{"formula": "Rb₄Ag₂CdTe₄", "sg": "Amm2", "xc": "r²SCAN+rVV10", "mean atomic volume [Å³ per atom]": 36.6}
{"formula": "K₂HBr₅", "sg": "Fmmm", "xc": "r²SCAN+rVV10", "mean atomic volume [Å³ per atom]": 30.3}
{"formula": "CaGa₂N₂", "sg": "P6̄m2", "xc": "HSE", "mean atomic volume [Å³ per atom]": 13.2}
{"formula": "CaPt₂CdH", "sg": "P4/mmm", "xc": "GGA-PBE", "mean atomic volume [Å³ per atom]": 16.3}
{"formula": "Mg₂Al", "sg": "P6̄2m", "xc": "GGA-PBE", "mean atomic volume [Å³ per atom]": 20.6}
{"formula": "BaRhSb₂", "sg": "Cmcm", "xc": "r²SCAN+rVV10", "mean atomic volume [Å³ per atom]": 27.0}
{"formula": "CsCoTi2O6", "sg": "P-31m", "xc": "r²SCAN+rVV10", "mean atomic volume [Å³ per atom]": 15.4}
{"formula": "PmAlSi", "sg": "I41md", "xc": "r²SCAN", "mean atomic volume [Å³ per atom]": 21.3}
{"formula": "NbMoSeS2", "sg": "P21/m", "xc": "r²SCAN", "mean atomic volume [Å³ per atom]": 18.4}
{"formula": "LaGaSi", "sg": "I4₁md", "xc": "r²SCAN", "mean atomic volume [Å³ per atom]": 22.5}
{"formula": "YTh₂O", "sg": "P3̄m1", "case": "spin-paired calculation", "xc": "r²SCAN", "mean atomic volume [Å³ per atom]": 26.5}
{"formula": "LiMg₂TcN₄", "sg": "Cmc2₁", "xc": "r²SCAN", "mean atomic volume [Å³ per atom]": 12.4}
{"formula": "EuS2", "sg": "I4/mcm", "xc": "r²SCAN", "mean atomic volume [Å³ per atom]": 22.5}
{"formula": "ScRhPd₂H₂", "sg": "I4/mmm", "xc": "r²SCAN", "mean atomic volume [Å³ per atom]": 11.2}
{"formula": "Ca2SBr2", "sg": "P-3m1", "xc": "r²SCAN+rVV10", "mean atomic volume [Å³ per atom]": 28.1}
{"formula": "RbAsS₂", "sg": "C2/c", "xc": "r²SCAN+rVV10", "mean atomic volume [Å³ per atom]": 30.4}
{"formula": "testibiopalladite (PdSbTe)", "xc": "r²SCAN+rVV10", "mean atomic volume [Å³ per atom]": 23.7, "lab value": "volume = 23.27 Å³/atom (diffraction)"}
{"formula": "Y₂Re₂C₃", "sg": "C2/m", "xc": "r²SCAN", "mean atomic volume [Å³ per atom]": 14.3}
{"formula": "ZnInCl3", "sg": "R3m", "xc": "r²SCAN", "mean atomic volume [Å³ per atom]": 23.6}
{"formula": "NaMg₂As₂H", "sg": "P4mm", "xc": "GGA-PBE", "mean atomic volume [Å³ per atom]": 24.0}
{"formula": "InSnP", "sg": "P3m1", "xc": "r²SCAN", "mean atomic volume [Å³ per atom]": 28.9}
{"formula": "ZrCl₄", "sg": "Pca2₁", "xc": "HSE06+D3", "mean atomic volume [Å³ per atom]": 26.8, "lab value": "ZrCl4 (P2/c): volume = 27.82 Å³/atom (diffraction)"}
{"formula": "GeBrCl", "sg": "Pc", "xc": "optB86b-vdW", "mean atomic volume [Å³ per atom]": 28.1}
{"formula": "CaAl2Te4", "sg": "I422", "xc": "r²SCAN+rVV10", "mean atomic volume [Å³ per atom]": 31.3}
{"formula": "Ta4NiBeH2", "sg": "I422", "xc": "r²SCAN", "mean atomic volume [Å³ per atom]": 12.0}
{"formula": "SrMg₄Zn", "sg": "Cmcm", "xc": "r²SCAN", "mean atomic volume [Å³ per atom]": 25.3}
{"formula": "Sr₂CdZn₃P₄", "sg": "Pm", "xc": "r²SCAN", "mean atomic volume [Å³ per atom]": 21.4}
{"formula": "K2Cd(TeO3)2", "sg": "R-3m", "xc": "r²SCAN", "mean atomic volume [Å³ per atom]": 17.9}
{"formula": "CuCdGaS₃", "sg": "Cm", "xc": "r²SCAN", "mean atomic volume [Å³ per atom]": 20.7}
{"formula": "LiCa₂AlH₂", "sg": "P4̄m2", "xc": "r²SCAN", "mean atomic volume [Å³ per atom]": 19.7}
{"formula": "RbBr₃", "sg": "C2/m", "xc": "r²SCAN+rVV10", "mean atomic volume [Å³ per atom]": 35.8}
{"formula": "KNO3", "sg": "R3m", "xc": "r²SCAN", "mean atomic volume [Å³ per atom]": 15.1, "lab value": "volume = 15.92 Å³/atom (diffraction)"}